Ba4Nb2O9 in P63/m was studied in DSH, where its calculated smallest direct gap equals 6.696 eV.
ZnGaAlS2O2 in C2 (+2% biaxial strain in the (001) plane, other dimensions held) was studied in B1WC, where its calculated smallest direct gap equals 2.776 eV, its energy relative to the unstrained cell equals 7.371 meV/atom and its mean in-plane stress, positive in tension equals 3.713 GPa.
Al₆As₅Sb in Pmm2, orthorhombic was studied in DFT-HSE06, where its calculated smallest direct gap equals 1.540 eV.
B3Al2P2Sb3 in R3m was studied in DFT-HSE06, where its calculated smallest direct gap equals 2.074 eV and its hole mass (harmonic mean over directions) equals 0.293 m_e.
CaHOF in R3m, rhombohedral was studied in DFT-PBEsol, where its calculated smallest direct gap equals 5.078 eV.
Au2BrI in P-421m (-0.5% uniaxial strain along [110]) was studied in DD-r2SCANH+SOC, where its calculated smallest direct gap equals 2.745 eV.
CuPt-ordered GaAlAs2 in R3m was studied in DFT-HSE06, where its calculated smallest direct gap equals 1.748 eV.
MoTe2 in P-6m2 was studied in r2SCAN+rVV10, where its calculated smallest direct gap equals 1.105 eV. As measured, MoTe2 (P63/mmc) has a smallest direct gap of 1.06 eV (spectroscopic ellipsometry).
Within DFT-r2SCAN, HgSn₂O₂Cl₂ in C2/m, monoclinic is found to have a calculated smallest direct gap of 2.399 eV.
Within vdW-DF-C09, Nb₅TaZr₂Se₁₂ in P1, triclinic is found to have a calculated smallest direct gap of 0.557 eV.
Li₂O in P4₂/mnm, tetragonal (-1.2% isotropic strain within the (110) plane) was studied in PBE0, where its calculated smallest direct gap equals 5.878 eV.
Within mBEEF, Cd2SrO3 in P-3m1 is found to have a calculated smallest direct gap of 1.442 eV.
Cd₃BeTeS₃ in R3m, rhombohedral was studied in HSE12, where its calculated smallest direct gap equals 2.345 eV, its hole mass (harmonic mean over directions) equals 0.517 m_e, its shear modulus (Hill average) equals 23.75 GPa, its Young's modulus (Hill average) equals 63.01 GPa, its elastic constant C11 equals 93.69 GPa and its elastic constant C12 equals 41.64 GPa.
Within rSCAN, argutite (GeO₂) (+0.8% [001] uniaxial strain) is found to have a calculated smallest direct gap of 2.189 eV. In the lab, unstrained GeO2 (rutile, P42/mnm) shows a band gap of 4.68 eV.
GaB₂As₃ in Imm2, orthorhombic (in the unit cell of GaB₂P₃) was studied in MS-PBEl, where its calculated smallest direct gap equals 0.703 eV.
Within DFT-HSE06, Al₂Ca₃O₆ in I4/mmm, tetragonal is found to have a calculated smallest direct gap of 4.407 eV, a hole mass (harmonic mean over directions) of 1.001 m_e, a shear modulus (Hill average) of 77.18 GPa, a Young's modulus (Hill average) of 197.2 GPa, an elastic constant C11 of 225.7 GPa and an elastic constant C12 of 174.2 GPa. When Al2Ca3O6 (Pa-3) is measured, the Young's modulus is 145 GPa.
Within BEEF-vdW, ZnPbRb₂F₆ in Fm3̄m, cubic (in the unit cell of Rb₂CdZnF₆) is found to have a calculated smallest direct gap of 5.010 eV.
Ga2AlPSb2 in Imm2 was studied in DFT-PBEsol, where its calculated smallest direct gap equals 0.202 eV.
Within DFT-HSE06, AlGa₃AsSb₃ in Pmm2, orthorhombic (-1.2% isotropic strain within the (100) plane) is found to have a calculated smallest direct gap of 1.099 eV, an energy relative to the unstrained cell of 2.955 meV/atom and a mean in-plane stress, positive in tension of -1.476 GPa.
Within DFT-HSE06, AgLi₃Br₃I in Cm, monoclinic is found to have a calculated smallest direct gap of 4.372 eV, a shear modulus (Hill average) of 6.37 GPa, a Young's modulus (Hill average) of 17.30 GPa, a Poisson's ratio (Hill average) of 0.357, a longitudinal speed of sound in a polycrystal of 2.806 km/s and a transverse speed of sound in a polycrystal of 1.322 km/s.
Within MS2, Mg₄SSe₂Te in P4̄m2, tetragonal is found to have a calculated smallest direct gap of 2.778 eV.
Within DFT-HSE06, ordered Mg₀.₆Zn₀.₄S in R3̄m, rhombohedral is found to have a calculated smallest direct gap of 2.942 eV.
VAg₃Te₄ in P4̄3m, cubic was studied in HISS, where its calculated smallest direct gap equals 1.556 eV, its hole mass (harmonic mean over directions) equals 0.476 m_e, its shear modulus (Hill average) equals 7.89 GPa, its Young's modulus (Hill average) equals 20.59 GPa, its elastic constant C11 equals 32.34 GPa and its elastic constant C12 equals 10.33 GPa.
Within M06-SX, cubic perovskite CaRbBr₃ is found to have a calculated smallest direct gap of 5.689 eV.